Simulation summary

- Sr₄MnO₅ (R3̄m): r2SCAN+U cell volume per atom 15.8 Å3/atom
- CsZnScTe3 (Cmcm): r2SCAN meta-GGA cell volume per atom 34.6 Å3/atom
- LiNbSe₂ (P6₃/mmc): HSEsol cell volume per atom 17.4 Å3/atom
- CaCoO₃ (Pm3̄m): r2SCAN meta-GGA cell volume per atom 10.3 Å3/atom
- KNaNi₂O₄ (C2/m): r2SCAN+U cell volume per atom 10.8 Å3/atom
- PrRe₂Os₂B₄ (P4̄): DFT (PBE) cell volume per atom 13.1 Å3/atom
- KCoF₄ (Pnma): r2SCAN+U cell volume per atom 14.6 Å3/atom
- NiTc₂O₆ (P4₂/mnm): r2SCAN+U cell volume per atom 10.5 Å3/atom
- NaFe(TeO₃)(OH)₂ (Ima2): r2SCAN+U cell volume per atom 12.3 Å3/atom
- SbAs₃Se₆ (P2₁): r2SCAN+rVV10 cell volume per atom 27.1 Å3/atom
- LiIrB (Fddd): DFT (PBE) cell volume per atom 12.6 Å3/atom; vs experimental value: volume = 12.21 Å³/atom (diffraction)
- RbPaF₆ (P3̄1c): r2SCAN meta-GGA cell volume per atom 22.0 Å3/atom; vs experimental value: RbPaF6 (Cmme): volume = 17.73 Å³/atom (diffraction)
- NbMoBe₄C₄ (P6₃/mmc): r2SCAN meta-GGA cell volume per atom 8.3 Å3/atom
- AlRhF₈ (C2/m): r2SCAN meta-GGA cell volume per atom 12.1 Å3/atom
- Ti₃SbH₃ (Pm3̄n): r2SCAN meta-GGA cell volume per atom 10.9 Å3/atom
- Rb₃Pt₂Au₅ (Cmmm): r2SCAN meta-GGA cell volume per atom 26.3 Å3/atom